compound & symmetry & case & measured & theory & result \\
\hline
1T-tin diselenide & - & 2D sheet, thickness 1 layer & bulk SnSe2 (P-3m1): smallest direct gap = 1.62 eV (optical measurement) & PBE0@PBE & calculated direct band gap 2.472 eV \\
Fe$_{2}$Ni$_{3}$ & - & (100)-oriented film, ≈7-Å-thick layer, film plane {211} in the underlying cubic frame, outermost Ni exchanged for Co & - & r²SCAN & calculated bandgap energy 0.00 eV \\
Th$_{3}$Sc & Pm-3m, cubic & - & - & GGA-PBEsol & B$_{0}$ 58 GPa \\
3R-molybdenum disulfide & R3m, rhombohedral & 2D sheet, layer count 3 & - & rVV10 & calculated direct band gap 1.483 eV \\